Simulation summary

With HSE12, we obtain for an Au(Pd) center (14-fold site) in Pd3B in Pnma, No. 62 (1 in 24) a DOS within ~0.4 eV of EF of 0.256 states/eV per atom.
With hybrid DFT (HSE06), we obtain for Ti3SnC in Cmcm, No. 63 a DOS within ~0.4 eV of EF of 0.474 states/eV per atom.
Calculations on a Fe(As) center (8-fold site) in NbAs2 (niobium diarsenide) in C2/m, No. 12 (1 in 24) with DFT (r2SCAN) yield a lattice parameter along the a axis of 9.379 Å, a unit-cell parameter b of 3.409 Å, a c-axis length of 7.844 Å, a mean distance between the dopant and its 8 nearest neighbours of 2.817 Å and a relative change in volume per atom of -0.192 %.
Calculations on the (11-20) surface of SrLaPt2As2 in P-3m1, No. 164 (4.3 Å film) with AM05 yield a DOS within ~0.2 eV of EF of 0.358 states/eV per atom.
With DFT (PBEsol), we obtain for Ir8Pd in I4/mmm, No. 139 a frequency of the lowest Γ-point optical mode (negative values denote imaginary frequencies) of 119.7 cm^-1.
Calculations on the (10-10) surface of CsMgBr3 in P63/mmc (6.5 Å film) with LAK (remark: doubtful: it includes the strain energy of another functional's geometry) yield a surface energy γ of 0.14 J m⁻².
Calculations on the (100) surface of Co3NiSiGe in Pmn21 (5.5 Å film) with DFT (r2SCAN) (remark: doubtful) yield a work function Φ of 4.73 eV.
With DFT (r2SCAN), we obtain for ordered Cd0.125Zn0.875S0.875Se0.125 in Pm, No. 6 a lattice parameter along the a axis of 6.712 Å, a unit-cell parameter b of 3.857 Å and a c-axis length of 12.74 Å.
With DFT (PBEsol), we obtain for ordered CoSn0.5Ge0.5 in P21/c, No. 14 a smallest interatomic separation of 2.304 Å.
Calculations on an In(Tl)^0 center in TlInSb4 in P6/mmm, No. 191 (36-atom cell, from the pure elements) with DFT (PBEsol) yield an energy of formation of 0.12 eV.
With hybrid DFT (HSE06), we obtain for Mg2Pb3S3Se2 in R-3m, No. 166 a calculated band gap of 1.04 eV.
With HISS, we obtain for LiIrBi2O6 in R3 a DOS within ~0.4 eV of EF of 0.268 states/eV per atom.
With r²SCAN+rVV10+SOC, we obtain for a 2D slab of RuS (ruthenium monosulfide) in P4/nmm, No. 129 (4 layers) a cleaving energy of 0.49 J m⁻².
With DFT (r2SCAN), we obtain for a V(U)^0 center in rhombohedral UCaO4 (24-atom cell) a total magnetic moment per cell of 6 μ_B and a largest on-site spin moment of 0.841 μ_B.
Calculations on the (0001) surface of Pu2TaRh9 in P-3m1, No. 164 (20.4 Å film) with hybrid DFT (HSE06) yield a calculated band gap of 0.00 eV.
With hybrid DFT (HSE06), we obtain for the (0001) surface of ScAl2Si2 in P-3m1, No. 164 (18.5 Å film) a DOS within ~0.2 eV of EF of 0.362 states/eV per atom.
With DFT (PBEsol), we obtain for a Sr(Na) center in NaCrF6 in Fm-3m, No. 225 (1 in 4) a spin polarisation near the Fermi level of 99.72 %, a total magnetic moment per cell of 5 μ_B and a largest on-site spin moment of 1.118 μ_B.
Calculations on Sr2AlGeAs in P21/m with optB88-vdW (remark: doubtful: it includes the strain energy of another functional's geometry) yield a formation enthalpy of -0.79 eV/atom.
Calculations on ordered W0.25Mo0.75P1.5Sb0.25As0.25 in Cm, No. 8 with DFT (PBEsol) yield a bulk modulus of 178 GPa.
With PET-OMAD-S (machine-learned potential), we obtain for a neutral B interstitial in Mg4Zn3 in R-3 (28-atom cell, Zn-rich) an energy of formation of 1.67 eV.
Calculations on Zn2PN3 in Cmc21, No. 36 with DFT (r2SCAN) yield a lattice parameter along the a axis of 9.329 Å, a unit-cell parameter b of 5.448 Å and a c-axis length of 4.931 Å. Measurements on Zn2PN3 (Cmc21) find a = 9.378, b = 5.477, c = 4.924 Å (powder X-ray diffraction, on the paper's own axes).
Calculations on a 2D slab of ScClI2 in C2/m, No. 12 (2 layers) with rVV10 yield an ionisation energy of 6.36 eV.
Calculations on the (11-20) surface of KN3 in R-3m (6.2 Å film) with DFT (r2SCAN) yield an electron affinity (EA) of 0.56 eV.
Calculations on the (010) surface of CuFe2S3 in Pnma (14.4 Å film) with DFT (PBEsol) (remark: doubtful: this method may have relaxed the cell to another structure than the given one) yield a work function Φ of 5.18 eV.